Simulation summary

compound & space group & case & measured & theory & remark & result \\
\hline
Ba3NiO4 & R-3c & - & - & SOGGA & - & formation energy from the elements -2.17 eV per atom \\
ordered K$_{0.5}$Na$_{0.5}$TlBr$_2$ & P2/m, No. 10 & - & - & mBEEF & - & directionally averaged hole effective mass (harmonic mean) 0.995 m0 \\
In3YSb2Te6 & Cm & - & - & PET-OMAD-S (machine-learned potential) & - & polycrystalline shear wave velocity 1.473 km/s; Debye temperature from elastic wave velocities 153.9 K \\
beta-beryllia & - & - & volume = 6.97 Å³/atom (diffraction) & PET-OMat-S+D3(BJ) (machine-learned potential) & - & cell volume per atom 7.2 Å3/atom \\
AgAuCaMg & F-43m, No. 216 & - & - & PET-OMat-S (machine-learned potential) & - & cell volume per atom 21.7 Å3/atom \\
InB3N4 & P-43m & - & - & DFT (LDA) & - & electron band mass 0.94 m0 \\
Al$_2$Ga$_3$N$_2$As$_3$ & R3m, No. 160 & - & - & SevenNet-l3i5 (machine-learned potential) & - & formation energy from the elements -0.20 eV per atom \\
ordered Mg$_{0.5}$Cd$_{0.25}$Hg$_{0.25}$Te & Pm, No. 6 & - & - & SOGGA & - & formation energy from the elements -0.44 eV per atom \\
WSSe & R3m, No. 160 & (0001) in-plane biaxial strain of +1% & - & BEEF-vdW & - & cell volume per atom 21.3 Å3/atom \\
IrRhCu2 & P4mm & - & - & DFT-PBEsol & - & density of states within about 0.2 eV of the Fermi energy 0.860 states/eV per atom; mean Fermi velocity ⟨v$_F$⟩ 3.122 10⁵ m/s; G$_{VRH}$ 105.1 GPa; Young's modulus (Voigt–Reuss–Hill average) 274.0 GPa; elastic constant C$_{11}$ 386.8 GPa; elastic constant C$_{12}$ 165.2 GPa \\
BiNiLa & P6$_3$/mmc, No. 194 & - & - & DFT-PBEsol & - & density of states within about 0.2 eV of the Fermi energy 0.533 states/eV per atom; G$_{VRH}$ 24.20 GPa; Young's modulus (Voigt–Reuss–Hill average) 65.98 GPa; elastic constant C$_{11}$ 125.8 GPa; elastic constant C$_{12}$ 100.0 GPa; elastic constant C$_{13}$ 55.45 GPa \\
NiAuS$_2$ & R-3m, No. 166 & - & - & DFT-HSE06 & - & density of states within about 0.2 eV of the Fermi energy 0.589 states/eV per atom; mean Fermi velocity ⟨v$_F$⟩ 4.042 10⁵ m/s \\
tellurium disulfide & R-3m, No. 166 & (0001) in-plane biaxial strain of -1% & - & vdW-DF3-opt2 & - & cell volume per atom 24.5 Å3/atom \\
Ni$_2$AlCu$_3$O$_6$ & C2/m, No. 12 & - & - & SCAN+rVV10 & - & density of states within about 0.4 eV of the Fermi energy 0.362 states/eV per atom; spin polarization near the Fermi level 87.58 %; highest spin moment of any atom 1.194 μ_B \\
fluorite-type purple gold & - & (111) in-plane biaxial strain of -1% & - & DFT-HSE06 & - & lowest zone-centre optic mode frequency (negative when imaginary) 229.8 cm-1 \\
SrSb$_2$HfO$_6$ & R3, No. 146 & - & - & DFT-r2SCAN & doubtful & directionally averaged hole effective mass (harmonic mean) 3.716 m0 \\
MgGeSb$_2$O$_8$ & C2/m, No. 12 & - & - & DFT-r2SCAN & - & electron band mass 0.33 m0 \\
Ag$_2$AcBSe$_4$ & I222, No. 23 & - & - & DFT-HSE06 & - & computed band gap 1.07 eV \\
WPdP$_2$ & P6$_3$/mmc, No. 194 & at the lattice parameters of NiWP$_2$ & - & DFT-PBEsol & - & density of states within about 0.2 eV of the Fermi energy 0.234 states/eV per atom \\
Al$_3$Cu$_3$SeS$_5$ & P31m, No. 157 & - & - & SevenNet-0 (machine-learned potential) & - & incompressibility 70 GPa \\
ordered Ga$_{0.2}$Al$_{0.8}$N & R3m, No. 160 & at 8 GPa & - & HSE12s & - & computed E$_g$ (direct) 5.027 eV \\
scandium digermanide & Cmcm, No. 63 & (001) in-plane biaxial strain of +1% & - & PET-OMat-S (machine-learned potential) & - & lowest zone-centre optic mode frequency (negative when imaginary) 84.35 cm-1 \\
BiIrZr & F-43m, No. 216 & - & - & DFT-HSE06 & - & computed E$_g$ (direct) 0.921 eV \\
LuFCl$_2$ & C2/c, No. 15 & at 16 GPa & - & DFT-HSE06 & - & computed E$_g$ (direct) 6.295 eV \\